V2MoO8 in Cmm2 (+2% biaxial strain in the (010) plane, other dimensions held) was studied in GGA-PBEsol, where its effective mass of electrons equals 0.93 m_0. Ir₂MnGe in Fm3̄m (on the lattice of ZnIr2Ge) was studied in GGA-PBEsol, where its magnetic moment equals 1.2 μB/atom. Within LDA, Ga₃Ca₂Sr₂GeN₄ in Pm (on the lattice of Sr2Ca2Si3GeN4) is found to have a mean density of states in a window of roughly ±0.4 eV centred on EF of 0.176 states/eV per atom. HgCu₂Sc₃ in P4/mmm was studied in PET-OMAD-S (machine-learned potential) (remark: without LO-TO splitting), where its maximum zone-center phonon frequency (no LO-TO splitting) equals 225 cm^-1. orthorhombic yttrium monoaluminate was studied in LAK, where its calculated band gap equals 6.4 eV. Within LAK, NiCoRu₄Ta₂ in P4/mmm (remark: doubtful: it includes the strain energy of another functional's geometry) is found to have an E_f of -0.2 eV per atom. V6AlSn in P-3 was studied in HSE, where its mean density of states in a window of roughly ±0.4 eV centred on EF equals 0.867 states/eV per atom. Nb₃B₄ in Immm (+1.5% shear strain between [010] and [100]) was studied in r²SCAN-L, where its mean density of states in a window of roughly ±0.2 eV centred on EF equals 0.301 states/eV per atom, its strain energy per atom equals 1.786 meV atom⁻¹ and its τ_shear equals 3.640 GPa. Al₅CoTi₂ in P4/mmm (at 3 GPa) was studied in GGA-PBEsol, where its a-axis lattice constant equals 5.470 Å, its length of lattice vector c equals 3.797 Å, its density equals 4.233 g/cc, its average nearest-neighbor distance ⟨dNN⟩ equals 2.650 Å, its shortest center-to-vertex distance in the Al coordination polyhedron equals 2.600 Å and its longest Al–neighbour distance in the first coordination sphere equals 2.870 Å. Mg2MoO5 in Cmcm was studied in r²SCAN, where its volume per atom equals 12 Å³ per atom. TiAu8 in I4/mmm was studied in MACE-MPA-0 (machine-learned potential), where its elastic modulus C44 equals 36.05 GPa, its Poisson's ratio (Voigt–Reuss–Hill average) equals 0.417, its longitudinal acoustic velocity (polycrystalline average) equals 3.100 km s⁻¹, its aggregate shear-wave velocity VS equals 1.172 km s⁻¹ and its Debye temperature derived from elastic moduli equals 151.5 K. Au₃Cr in Pm3̄m (+1% biaxial strain in the (001) plane) was studied in GGA-PBEsol, where its density equals 16.10 g/cc, its average nearest-neighbor distance ⟨dNN⟩ equals 2.850 Å, its shortest center-to-vertex distance in the Cr coordination polyhedron equals 2.850 Å, its longest Cr–neighbour distance in the first coordination sphere equals 2.886 Å and its (001) out-of-plane strain equals -1.534 %. ReMoS₂Te₂ in Imm2 was studied in rSCAN, where its mean density of states in a window of roughly ±0.4 eV centred on EF equals 0.408 states/eV per atom. YInSe₂ in Cmme (on the lattice of InYS2) was studied in r²SCAN, where its mean density of states in a window of roughly ±0.4 eV centred on EF equals 0.190 states/eV per atom. Al₃InAsSb₃ in P3m1 was studied in PET-OMat-S (machine-learned potential), where its volume per atom equals 30 Å³ per atom. Sn₃In₃Au₄ in P2/c was studied in LDA, where its mean density of states in a window of roughly ±0.4 eV centred on EF equals 0.396 states/eV per atom. Within SCAN, Ni₂PtFeMn₂ in P3m1 is found to have a magnetic moment of 2.1 μB/atom. Within HSE, CdCs₂ClI₃ in Immm is found to have an effective mass of electrons of 0.44 m_0. SnGa₂Pd₃Sr₃ in Ima2 was studied in SevenNet-l3i5 (machine-learned potential), where its volume per atom equals 24 Å³ per atom. Mg2TaN3 in C2/c was studied in LDA (remark: doubtful: it includes the strain energy of another functional's geometry), where its E_f equals -1.4 eV per atom. bismuth oxyselenide in I4/mmm was studied in HSE, where its calculated band gap equals 1.1 eV. Within optPBE-vdW, Al₈Cu₃CoRu₄ in Amm2 is found to have a mean density of states in a window of roughly ±0.4 eV centred on EF of 0.421 states/eV per atom. Al₂SrBaF₁₀ in C2 was studied in PET-MAD-S 1.6 (machine-learned potential), where its bulk modulus B0 equals 21 GPa. Bi₂Ru₆Ti₄SbAs in Cm (-1% biaxial strain in the (001) plane) was studied in r²SCAN, where its volume per atom equals 17 Å³ per atom. Al₃Co₂Ta in P4/mmm was studied in GGA-PBEsol, where its E_f equals -0.5 eV per atom. Bi₂AcLi₂K in P3̄m1 was studied in r²SCAN, where its effective mass of electrons equals 0.61 m_0. TiSnPtSe6 in P3m1 (+2% uniaxial strain along [1-100]) was studied in HSE12s (remark: doubtful), where its calculated band gap equals 0.3 eV. Within SevenNet-l3i5+D3(BJ) (machine-learned potential), ordered In₀.₈Ga₀.₂Sb in I4̄ (remark: without LO-TO splitting) is found to have a maximum zone-center phonon frequency (no LO-TO splitting) of 195 cm^-1. Within r²SCAN, Mo₂Ta in Fd3̄m (on the lattice of TaCr2) is found to have a bulk modulus B0 of 524 GPa. Within rev-vdW-DF2+U, CrCs₂ClBr₅ in I4mm (-1.2% biaxial strain in the (001) plane) is found to have a mean density of states in a window of roughly ±0.2 eV centred on EF of 1.116 states/eV per atom, a spin polarization near EF of 18.04 % and a maximum site-projected spin moment of 3.124 Bohr magnetons. Within GFN1-xTB (tight binding), 87R-carborundum (+1.2% biaxial strain in the (11-20) plane) is found to have a calculated smallest direct gap of 2.962 eV. In experiments on unstrained SiC (3C, F-43m), the smallest direct gap is 5.8 eV (X5v-X1c critical point transition, assigned with band calculation, reflectivity). Within revTPSS, β-caesium lead bromide is found to have a volume per atom of 41 Å³ per atom. Measurements on CsPbBr3 (Pnma) find a volume of 39.66 Å³/atom (293 K, diffraction).